DFT results

crystal  symmetry  system  theory  result  experiment
AlTaO4  C2/c  +0.75% biaxial strain in the (001) plane  PBEsol  V/N 9.5 Å3/atom  unstrained AlTaO4 (C2/m): volume 11.73 Å³/atom (diffraction)
rutile-type PdF2  -  -  PBE  DOS within ~0.2 eV of EF 0.818 states/eV per atom  -